{"compound": "Mo1 S1 Se1", "system": "ultrathin sheet", "method": "r2SCAN", "mean in-plane Young's modulus of the sheet [N/m]": 120.7}
{"compound": "Be1 O2 Zn1", "space_group": "P3m1, no. 156", "system": "-0.5% strain applied along the [1-100] axis", "method": "r2SCAN", "calculated band gap [eV]": 2.66}
{"compound": "Hf2 Ti7", "space_group": "Amm2, no. 38", "system": "+1% strain applied along the [100] axis", "method": "PET-OMat-S (machine-learned potential)", "energy relative to the unstrained cell [meV/atom]": 1.200, "uniaxial stress, positive in tension [GPa]": 2.071}
{"compound": "Ir3 Ni1 Si4", "space_group": "R3, no. 146", "method": "PET-OMat-S (machine-learned potential)", "elastic constant C44 [GPa]": 42.32}
{"compound": "HgZnTe2", "space_group": "R3m", "method": "PBE0", "calculated band gap [eV]": 1.54}
{"compound": "O2 Pb1 Te1 Ti1", "space_group": "I4mm, no. 107", "system": "20 GPa", "method": "r2SCAN", "volume [Å³/atom]": 14.9}
{"compound": "Ir", "method": "PBE", "volume [Å³/atom]": 14.5, "measured": "volume = 14.15 Å³/atom (diffraction)"}
{"compound": "Ag1 Bi1 K2", "space_group": "Cmcm, no. 63", "system": "+1.5% strain applied along the [100] axis", "method": "PBE", "calculated smallest direct gap [eV]": 0.896}
{"compound": "Hf1 S2 Se2 Sn1", "system": "ultrathin sheet, uniaxial strain of +3% in the sheet plane, transverse to the shortest primitive vector, no Poisson relaxation", "method": "MACE-MPA-0 (machine-learned potential)", "energy relative to the unstrained cell [meV/atom]": 6.119, "uniaxial stress, positive in tension [N/m]": 1.516}
{"compound": "BaHfGe2Cl", "space_group": "Cc", "method": "r2SCAN", "shortest distance from Cl to its first shell of neighbours [Å]": 2.631, "longest distance from Cl to its first shell of neighbours [Å]": 2.633}
{"compound": "ordered Bi2S1.5Te1.5", "space_group": "Immm, no. 71", "method": "LDA", "energy of formation [eV/atom]": -0.07}
{"compound": "Ir2PtCoSi4", "space_group": "Pm", "method": "vdW-DF-C09", "density of states within about 0.2 eV of the Fermi level [states/eV per atom]": 0.247}
{"compound": "Mg4 O8 Si1 Sn1", "space_group": "F-43m, no. 216", "system": "under biaxial strain of -0.8% in the (001) plane", "method": "PBEsol", "energy relative to the unstrained cell [meV/atom]": 1.172, "mean in-plane stress, positive in tension [GPa]": -2.071}
{"compound": "Al5 Ga1 N3 P3", "space_group": "Cm, no. 8", "system": "+1% biaxial strain in (001), no Poisson relaxation", "method": "MACE-MPA-0 (machine-learned potential)", "energy relative to the unstrained cell [meV/atom]": 2.125, "mean in-plane stress, positive in tension [GPa]": 2.218}
{"compound": "Bi1 Ge2 S5 Sb1", "system": "ultrathin sheet, at the lattice parameters of InGe2SbS5", "method": "SCAN", "remark": "doubtful", "ionization energy [eV]": 5.54}
{"compound": "As1 Br1 Ca1 Ti1", "space_group": "Pmm2, no. 25", "method": "PBEsol", "calculated band gap [eV]": 0.00}